Simulation summary

According to r2SCAN meta-GGA, YTcN2 in Pnma has a V/N of 11.7 Å^3/atom.
According to r2SCAN meta-GGA, CuMnVO4 in Cmcm has a V/N of 11.4 Å^3/atom. Experiment gives it a volume of 11.67 Å³/atom (293 K, diffraction).
At the r2SCAN meta-GGA level, CsSrDySe₃ in P2₁/c shows a V/N of 32.4 Å^3/atom.
At the r2SCAN meta-GGA level, Mn₅FeCr₆N₁₂ in P4/mmm shows a V/N of 9.0 Å^3/atom.
According to r2SCAN+U, LiBi₇Ni₃SeO₂₄ in P2 has a V/N of 12.2 Å^3/atom.
According to HSEsol, AcAg16Ga8Al7Se32 in P-4 has a V/N of 24.6 Å^3/atom.
According to r2SCAN+rVV10, CuIn₃Se₅ in P1 has a V/N of 26.7 Å^3/atom.
According to r2SCAN meta-GGA, NaSc₅N₅ in P4/mmm has a V/N of 12.9 Å^3/atom.